DFT results

RbCuZrS3 [Cmcm]
functional: HSEsol
calculated min. direct gap: 1.45 eV
experiment: band gap = 1.44 eV (diffuse reflectance)

rhombohedral Sb [R-3m]
functional: revPBE+D3
bulk modulus K: 51 GPa
experiment: bulk modulus = 38.3 GPa (298 K)

SrB6 [Pm-3m]
functional: B3LYP
formation energy from the elements: -0.53 eV/atom
experiment: formation enthalpy = -50.4 kcal/mol (298 K)

BeAl6O10 [P21/c]
functional: hybrid DFT (HSE06)
volume: 8.6 Å^3/atom

body-centered cubic Mo
functional: revPBE+D3
total magnetic moment per atom: 0.00 Bohr magnetons per atom

1T-ZrS2 [P-3m1]
functional: hybrid DFT (HSE06)
remark: without LO-TO splitting
maximum zone-center phonon frequency (no LO-TO splitting): 341 cm-1
experiment: highest zone-centre phonon = 332.7 cm⁻¹ (1T trigonal (phase I), powder, Raman scattering)

Tb3Fe5O12 [Ia-3d]
functional: r²SCAN+U
remark: 4f moments left out
total magnetic moment per atom: 0.25 Bohr magnetons per atom
experiment: saturation moment per atom = 0.91 μB (garnet, saturation moment at 0 K)

Mn2ZnAs2 [P-3m1]
functional: optB86b-vdW
volume: 17.5 Å^3/atom
experiment: volume = 19.13 Å³/atom (diffraction)